First-principles data

DFT-r2SCAN run on D022 VNi3 (I4/mmm), +1.5% biaxial strain in the (001) plane finished: lowest Γ-point phonon frequency excluding acoustic modes (imaginary reported as negative) = 207.9 cm^-1
DFT-HSE06 run on SrAu2Sn (R-3m) (remark: without LO-TO splitting) finished: highest phonon wavenumber at q = 0 (without LO–TO splitting) = 137 cm^-1
DFT-r2SCAN run on Fe1 Mn2 Si1 (F-43m, cubic) (remark: not the ground state; doubtful: the run may have ended in a false, metastable or unconverged electronic or spin state) finished: E_form = -0.10 eV/atom
PET-OMat-S (machine-learned potential) run on Ca3 Mg1 (Pm-3m, cubic) finished: volume = 36.2 Å³/atom
DFT-PBEsol run on Cs1 F6 Li1 Zn1 (P312, trigonal), +1.5% shear strain between [11-20] and [1-100] finished: electronic DOS in a window of about ±0.2 eV centered on the Fermi energy = 1.166 states/eV per atom, strain energy per atom = 0.070 meV atom⁻¹, shear stress = 0.102 GPa
MS1 run on Sr2ScO3Cl (P4/nmm) finished: electron effective mass = 0.54 m0
r2SCAN+rVV10 run on ZrNb2Si6 (C222) finished: E_form = -0.55 eV/atom
DFT-r2SCAN run on Hf1 I6 V1 (P-31m, trigonal) (remark: not the ground state; doubtful: it includes the strain energy of another functional's geometry) finished: E_form = -1.16 eV/atom
AFQMC run on zinc-blende ZnTe, at 2 GPa finished: volume = 27.4 Å³/atom; vs experimental value: ZnTe (F-43m) at ambient pressure: volume = 28.08 Å³/atom (diffraction)
DFT-r2SCAN run on Cd4 S6 Se1 Zn3 (R3m, rhombohedral), +1% biaxial strain in the (0001) plane, other dimensions held finished: calculated minimum direct band gap = 1.186 eV
DFT-r2SCAN run on Al2 Se4 Zn1 (P-42m, tetragonal), -0.75% uniaxial strain along [110] finished: cell length a = 5.428 Å, unit-cell edge length c = 5.660 Å, density = 4.334 g/cc, mean distance to the closest neighbouring atom = 2.414 Å, shortest Zn nearest-neighbour distance = 2.457 Å, maximum first-shell bond length around zinc = 2.459 Å; vs experimental value: unstrained Al2 Se4 Zn1 (I-4): density = 4.37 g/cm³ (direct experimental density, not x-ray)
DFT-r2SCAN run on Al1 Nb1 (Fd-3m, cubic) finished: electronic DOS in a window of about ±0.2 eV centered on the Fermi energy = 0.691 states/eV per atom, average band velocity magnitude at EF = 4.197 10⁵ m/s
DFT-PBEsol run on RbCdLaF6 (P312) (remark: without LO-TO splitting) finished: highest phonon wavenumber at q = 0 (without LO–TO splitting) = 419 cm^-1
optPBE-vdW run on ordered Sr0.5Ca0.5Rh2Sn2 (Cmmm, orthorhombic) finished: E_form = -0.58 eV/atom
r2SCAN+SOC run on Sn2 Ta1 Ti3 (P-3m1, trigonal) finished: E_form = -0.33 eV/atom
DFT-PBEsol run on O5 Ta2 (Pmmn, orthorhombic) finished: calculated band gap = 2.12 eV; vs experimental value: O5 Ta2 (phase not stated): band gap = 3.85 eV (crystalline)
DFT (LDA) run on Ta1 W3 (Immm, orthorhombic) finished: volume = 15.7 Å³/atom
revTPSS run on ordered Zn0.25Cd0.25Hg0.5Te (P-42m, tetragonal) finished: calculated minimum direct band gap = 0.182 eV
BEEF-vdW run on Al1 C1 Ta1 Ti1 (P6_3mc, hexagonal) finished: electronic DOS in a window of about ±0.2 eV centered on the Fermi energy = 0.352 states/eV per atom
HISS run on Al3 Co1 Pt2 Ti3 (P-62m, hexagonal) finished: calculated band gap = 0.00 eV
DFT-HSE06 run on ordered K0.5Rb1.5PtH2 (P-4m2, tetragonal) finished: calculated band gap = 2.80 eV
B1WC run on Bi1 Cl6 Cs2 Li1 (Fm-3m, cubic) finished: lowest Γ-point phonon frequency excluding acoustic modes (imaginary reported as negative) = 26.07 cm^-1
DFT-PBEsol run on Ni2 Pd1 Pt1 (P4/mmm, tetragonal) finished: electronic DOS in a window of about ±0.2 eV centered on the Fermi energy = 1.581 states/eV per atom, average band velocity magnitude at EF = 2.662 10⁵ m/s, spin polarisation in the vicinity of the Fermi level = -58.26 %, maximum atom-resolved spin moment = 0.741 μ_B
r2SCAN+D4 run on Bi1 Li2 O4 Tl1 (I-42m, tetragonal) finished: electron effective mass = 0.86 m0
DFT-PBEsol run on Ca1 N2 Ti1 (I-42d, tetragonal), on the lattice of CaSnN2 finished: lowest Γ-point phonon frequency excluding acoustic modes (imaginary reported as negative) = 63.31 cm^-1, ε∞ (isotropic average) = 7.151, n_avg (long-wavelength limit, mean over directions) = 2.674
DFT-r2SCAN run on Co4ZrTaSi4 (Cmmm), -0.8% biaxial strain in the (001) plane finished: cell length a = 5.126 Å, lattice parameter b = 9.542 Å, unit-cell edge length c = 5.192 Å, density = 8.111 g/cc, mean distance to the closest neighbouring atom = 2.322 Å, shortest Ta nearest-neighbour distance = 2.807 Å
DFT-PBEsol run on Ag1 Al2 Co2 (C2/m, monoclinic) finished: net magnetization = 0.50 Bohr magnetons per atom
DFT (LDA) run on Cu1 Ir2 Nb1 (P4/mmm, tetragonal) finished: electronic DOS in a window of about ±0.2 eV centered on the Fermi energy = 0.246 states/eV per atom, average band velocity magnitude at EF = 5.085 10⁵ m/s
rVV10 run on AsN2F5 (Immm) (remark: doubtful) finished: mh* (harmonic average over directions) = 4.143 m0
DFT-r2SCAN run on S3 Sc2 (C2/m, monoclinic), -1.5% uniaxial strain along [010] finished: maximum first-shell bond length around scandium = 2.718 Å, average transverse strain = 0.365 %
DD-RSH-CAM run on Al2 S4 Sr1 (I422, tetragonal) finished: calculated band gap = 5.84 eV
DFT-r2SCAN run on Ca1 Mg1 O6 Pt2 (R3, rhombohedral) finished: volume = 11.3 Å³/atom